Calculated properties

GaAlIn₂SbAs₃ in Pmm2, #25 by r2SCAN+D3(BJ) => calculated band-gap energy 0.57 eV
N in P6₃/mmc, #194, at 0.5 GPa by HSE06+D3 => calculated band-gap energy 9.01 eV [observed: N2 (Pa-3): optical gap = 8.5 eV (film, 6 K, VUV absorption)]
HfO₂ in Pmn2₁, #31 by HSE06 => calculated band-gap energy 5.38 eV [observed: HfO2 (phase not stated): band gap = 5.65 eV (indirect)]
MoP₂ in Cmc2₁, #36, biaxially strained by +2% in the (100) plane by vdW-DF3-opt1 => calculated band-gap energy 0.00 eV [observed: unstrained MoP2 (orthorhombic Cmc21): band gap = 0 eV (metallic, no gap)]